[rVV10] Ti₆TeSe₃ (space group Amm2, No. 38): energy of formation = -0.77 eV/atom
[GFN1-xTB (tight binding)] PbSi₃CGe₃ (space group Pmm2, No. 25), +3.6% (100) biaxial strain, out-of-plane dimension fixed: lowest optical phonon at the zone centre (negative if imaginary) = 59.46 cm⁻¹
[LDA] TaMoAsP (space group Imm2, No. 44), lattice fixed to that of TaNbAsP: density of states within about 0.2 eV of the Fermi level = 0.402 states/eV per atom, mean Fermi velocity = 4.591 10⁵ m/s
[PET-OMAD-S (machine-learned potential)] wurtzite-derived zinc antimony nitride (space group Cmc2₁, No. 36): energy of formation = 0.06 eV/atom
[MACE-MPA-0+D3(BJ) (machine-learned potential)] Mg2ZnCdPt2O8 (space group Imm2), +1% uniaxial strain along [010]: volume = 11.8 Å³/atom
[N12] cuprite cuprous oxide, +1.5% axial strain in the [111] direction: volume = 12.8 Å³/atom; vs experimental value: unstrained Cu2O (Pn-3m): volume = 12.97 Å³/atom (diffraction)
[r²SCAN+D3(BJ)] Zr₃TiF₈ (space group R3m, No. 160): hole mass (harmonic mean over directions) = 1.178 m_e, highest zone-centre vibration of the computed cell = 491.2 cm⁻¹, energy of mixing from TiF2 and ZrF2 in the R3m structure = 14.30 meV/atom
[PBEsol] LaNiSb2 (space group P4/nmm), +1% biaxial strain in the (110) plane: volume = 23.9 Å³/atom
[PBEsol] AgInGeO₄ (space group I-4, No. 82): lowest optical phonon at the zone centre (negative if imaginary) = 44.42 cm⁻¹
[r2SCAN] SrZnC₂O₆ (space group R-3, No. 148), (10-10) biaxial strain, ε = +0.75%: volume = 11.7 Å³/atom
[PBEsol] NbMo2In9 (space group Fmmm): energy of formation = 0.19 eV/atom
[PBEsol] ScGa2Al3 (space group P-4m2) (remark: without LO-TO splitting): top optical phonon = 326 cm-1